First-principles data

| Formula | Space group | System | expt. | Functional | Average volume per atom [Å3/atom] |
|---|---|---|---|---|---|
| tetragonal SrZn2 | #141 | - | SrZn2 (Imma): volume = 24.28 Å³/atom (diffraction) | GGA-PBEsol | 24 |
| orthorhombic ordered Si0.5Ge0.5 | #45 | - | - | PET-MAD-S 1.6 (machine-learned potential) | 20 |
| rhombohedral K2ZnGeCl6 | #146 | - | - | AM05 | 34 |
| Ni2Ge2STe3 | R3m | - | - | N12 | 22 |
| CsKHgSe2 | I-4m2 | - | - | MS1 | 36 |
| orthorhombic Sc3TiGa2Co6 | #71 | - | - | GGA-PBEsol | 13 |
| B2 TiRu | - | ε_[111] = -4.5%, uniaxial | unstrained TiRu (Pm-3m): volume = 14.47 Å³/atom (diffraction) | r²SCAN | 14 |
| KBiS2 | P-3m1 | - | KBiS2 (R-3m): volume = 27.18 Å³/atom (293 K, diffraction) | HSE | 28 |
| HgZn3S3Te | R3m | - | - | Stillinger-Weber (force field) | 23 |
| orthorhombic Au3Zn | #65 | - | Au3Zn (Cmce): volume = 16.26 Å³/atom (diffraction) | optB88-vdW | 17 |
| rhombohedral ScZnAlO4 | #160 | - | - | LDA | 10 |
| rhombohedral In3AlAs3Bi | #160 | - | - | r²SCAN | 29 |
| monoclinic BaSr2Cu3O6 | #12 | - | - | r²SCAN | 14 |
| monoclinic Mg4InGaAs2N8 | #6 | - | - | r²SCAN | 12 |
| orthorhombic VW2NbC4 | #65 | - | - | HSE | 10 |
| trigonal YPd2AgGa2 | #164 | - | - | optB88-vdW | 18 |
| cubic IrNi | #221 | - | - | MACE-MPA-0 (machine-learned potential) | 13 |
| tetragonal Ag2BC2 | #139 | - | - | r²SCAN | 13 |
| orthorhombic La2Pt2Zn | #71 | - | - | r²SCAN | 23 |
| tetragonal Cs4TlCl5 | #79 | ε_[100] = +2.4%, uniaxial | - | GGA-PBEsol | 40 |
| tetragonal ordered Ga0.2Al0.8N | #87 | ε_[001] = +0.5%, uniaxial | - | GGA-PBEsol | 9 |
| LaCoAl5 | P4/mmm | at 6 GPa | - | HSE | 17 |
| orthorhombic Hg3S2Se | #44 | - | - | PET-MAD-S 1.6 (machine-learned potential) | 27 |
| trigonal CaIrPtO6 | #149 | - | - | r²SCAN+rVV10 | 13 |